Simulation summary

| Crystal | Space group | System | Functional | Remark | Result |
|---|---|---|---|---|---|
| Ag6 Sn1 Zn1 | Amm2 | - | r2SCAN | - | bulk modulus K 94 GPa |
| Ge6 Hf5 Sc5 | Amm2 | - | a learned potential, on slabs that it relaxed and DFT didn't | - | weighted surface energy ⟨γ⟩ from the Wulff construction (slabs optimised with an ML potential, not with DFT) 1.88 J m⁻²; area fraction of the dominant facet family in the Wulff shape (MLIP-relaxed slabs, no DFT relaxation) 23 %; Wulff shape flatness (MLIP-relaxed slabs, no DFT relaxation) 1.193; Wulff shape elongation (MLIP-relaxed slabs, no DFT relaxation) 1.01; Wulff shape sphericity (MLIP-relaxed slabs, no DFT relaxation) 0.96 |
| Bi1 Te2 Y3 | P-3m1 | - | r²SCAN+rVV10 | - | net spin moment 0.00 μB/atom |
| Ba1 K2 O2 | P-3m1 | - | r2SCAN | - | density 3.87 g cm⁻³; E_hull (compound itself excluded from the hull) 39 meV per atom; cohesive energy per atom 3.64 eV per atom |
| inverse perovskite lithium strontium hydride | - | - | r2SCAN | - | mean atomic volume 10.9 Å³ per atom |
| LiBa4CuO4(CO3)2 | I-42m | - | r²SCAN+U | - | net spin moment 0.00 μB/atom |
| (1 1 2) Os2 Ta3 surface | I4/mmm | - | r2SCAN | - | surface formation energy 2.64 J m⁻² |
| B1 Ni4 Si1 | Pnma | - | r2SCAN | - | mean atomic volume 9.7 Å³ per atom |
| B4 O14 Sr5 Te1 | P4/mnc | - | an estimate of Ce³⁺'s light (r²SCAN+U ΔSCF and a learned potential's force constants, scaled to measurement) | - | estimated Ce³⁺ 5d→4f emission energy 2.57 eV |
| Ag2 Cd1 S4 Si1 | I-42m | - | r2SCAN | - | ionisation energy of a hydrogen-like donor 40.8 meV; hydrogenic donor radius 19.9 Å; ε_static (point-charge screening) 8.9 |
| rock-salt HfN | Fm-3m | (100) surface | RPBE | on (100), O next to Hf, H to Hf and N | DFT-RPBE H2O dissociation barrier relative to the adsorbed molecule 0.41 eV; DFT-RPBE transition state energy for dissociative chemisorption of H2O -0.03 eV |
| O1 Sc1 Sn1 | P4/nmm | - | PBEsol | - | net spin moment 0.00 μB/atom |
| BaDy2MnO5 | Pnma | - | r²SCAN+U | 4f moments left out | highest magnetic moment on any atom 3.95 Bohr magnetons; μ0M 0.00 T; energy change from FM to the most stable non-FM ordering -2 meV per magnetic atom |
| (0001) N3 Sc4 surface | R-3m | - | the study of adsorption in HSE06 (starting from r²SCAN's structures) | - | HSE06-calculated hydrogen adsorption energy ΔE_H -1.661 eV; ΔE_ads(CO) at the HSE06 level -2.97 eV; HSE06-calculated ΔE_H* − ΔE_CO* 1.31 eV |
| Ag3 As7 Sn1 | P21/m | - | r2SCAN | - | bulk modulus K 60 GPa |
| (0001) Ga1 N2 Ti4 surface | P63/mmc | - | r2SCAN | - | electron work function 4.76 eV |
| O6 Si2 Ti1 | C2/c | substitutional B on the Si site | r²SCAN, against HSE06's band edges | - | EC − ED 4.24 eV |
| Al7 Mn1 O48 W12 | P1 | - | r2SCAN | the magnetic order is undecided | net spin moment 0.06 μB/atom |
| cubic Laves phase NbCo2 | - | - | r2SCAN | - | highest magnetic moment on any atom 1.60 Bohr magnetons; μ0M 1.00 T; absolute spin polarisation at the Fermi level 4 %; energy change from FM to the most stable non-FM ordering 67 meV per magnetic atom |
| B2 Ni5 O10 Zr1 | Pnma | - | r²SCAN+U, averaged at 300 K, over all directions | - | ⟨mh*⟩ 4.59 mₑ |
| Eu3Ge5 | P-62m | - | r2SCAN | - | modulus of rigidity (G) 39 GPa; E 91 GPa |
| B2 F1 La1 O4 | Pbca | - | r2SCAN | - | modulus of rigidity (G) 36 GPa; E 94 GPa |
| Bi8 In4 Nb3 O28 Tc1 | P1 | - | r2SCAN | the magnetic order is undecided | net spin moment 0.05 μB/atom |
| P12 Ru19 Sc5 | P-62m | - | r2SCAN | - | modulus of rigidity (G) 83 GPa; E 222 GPa |